Crystal & Space group & System & Theory & Remark & Result & expt. \\
\hline
Cu3Au-type Pt3In & - & - & DFT-PBEsol & - & density 18.26 g/cm^3; mean nearest-neighbor separation 2.824 Å; lattice parameter a 3.993 Å; average distance from the Pt site to its 12 nearest neighbors 2.824 Å & density 18.33 g/cm³ (yixunite), a = 3.99 Å (Cu3Au type) \\
calcite (calcium carbonate) & - & ε_[0001] = +3%, uniaxial & DFT-PBEsol & - & average transverse strain -0.793 % & - \\
C & Fd-3m & - & DFT-PBEsol & - & K_0 451 GPa & bulk modulus 443 GPa (diamond) \\
NiAs-type nickel monoantimonide & - & - & DFT (LDA) & - & DOS near E_F (about ±0.2 eV) 0.524 states/eV per atom; Fermi velocity averaged over the Fermi surface 5.939 10⁵ m/s & - \\
cubic zinc monosulfide & - & biaxial ε_∥ = +2%, (001) plane & DFT-PBEsol & - & K_0 75 GPa & unstrained ZnS (zincblende, F-43m): bulk modulus 75 GPa \\
AlB2-type vanadium diboride & P6/mmm, hexagonal & - & revPBE & - & DOS near E_F (about ±0.4 eV) 0.389 states/eV per atom & - \\
VNb3N4 & P-6m2 & on the lattice of VW3N4 & DFT (LDA) & - & DOS near E_F (about ±0.2 eV) 0.132 states/eV per atom & - \\
LiIrAl2 & Fm-3m, cubic & - & BLYP & - & DOS near E_F (about ±0.2 eV) 0.399 states/eV per atom; Fermi velocity averaged over the Fermi surface 7.740 10⁵ m/s & - \\
magnesite (MgCO3) & R-3c & +0.8% biaxial strain in the (10-10) plane & DFT (LDA) & - & volume per atom 9.2 Å³/atom & unstrained MgCO3 (R-3c): volume 9.30 Å³/atom (diffraction) \\
lanthanum aluminum germanide (LaAlGe) & I41md, tetragonal & P = 1.5 GPa & PBE+D3(BJ) & - & computed VBM–CBM gap 0.00 eV & LaAlGe (body-centred tetragonal, LaPtSi type, I41md) at ambient pressure: band gap 0 eV (metallic, no gap) \\
B2PSb & R3m, rhombohedral & ε_[0001] = +1.5%, uniaxial & r2SCAN+D4 & - & computed direct band gap 1.761 eV & - \\
ordered BeTe0.5Se0.5 & P-4m2, tetragonal & - & PET-OMAD-S (machine-learned potential) & - & volume per atom 19.4 Å³/atom & - \\
dilithium oxide (Li2O) & Fm-3m, cubic & - & DFT-r2SCAN & doubtful & directionally averaged hole effective mass (harmonic mean) 1.410 m_0 & - \\
hcp Re & P63/mmc & at 6 GPa & PET-OMAD-S (machine-learned potential) & - & frequency of the lowest Γ-point optical mode (negative values denote imaginary frequencies) 118.2 cm⁻¹ & - \\
trigonal lithium metaniobate & - & - & DFT-PBE & - & volume per atom 10.9 Å³/atom & volume 10.62 Å³/atom (293 K, diffraction) \\
SrGaGeH & P3m1, trigonal & biaxial ε_∥ = +1%, (0001) plane & PBE0@PBE & doubtful: the step to a band edge, which was taken from another method's bands, may not hold here & computed VBM–CBM gap 1.53 eV & - \\
hcp Ru & P63/mmc & at 3 GPa & DFT-PBEsol & without LO-TO splitting & highest-frequency Γ mode without LO–TO splitting 272 cm⁻¹ & - \\
YAlN2 & P3m1, trigonal & - & DFT-r2SCAN & - & directionally averaged hole effective mass (harmonic mean) 1.981 m_0 & - \\
HfSiC2 & P3m1, trigonal & ε_[1-100] = +2%, uniaxial & DFT (LDA) & - & conduction-band effective mass 0.32 m_0 & - \\
GaAlN2 & P3m1 & -2.4% biaxial strain in the (0001) plane & RPBE & - & volume per atom 11.0 Å³/atom & - \\
silver bismuth sulphide (AgBiS2) & R-3m, rhombohedral & - & DFT (LDA) & - & computed VBM–CBM gap 0.25 eV & AgBiS2 (cubic distorted rocksalt, Fm-3m): optical gap 0.9 eV (bulk) \\
B2 ScCd & - & - & DFT-PBEsol & - & volume per atom 21.2 Å³/atom & - \\
B2 TiRu & Pm-3m, cubic & biaxial ε_∥ = +3%, (110) plane & DFT-PBE & - & computed VBM–CBM gap 0.00 eV & unstrained TiRu (B2, Pm-3m): band gap 0 eV (a metal, no gap) \\
Sc2InN3 & P-3m1, trigonal & - & DFT-PBEsol & - & isotropic shear modulus μ (Hill approximation) 124.8 GPa; polycrystalline Young's modulus (Hill) 310.5 GPa; stiffness matrix element C11 401.5 GPa; stiffness matrix element C12 112.1 GPa; stiffness matrix element C13 101.5 GPa & - \\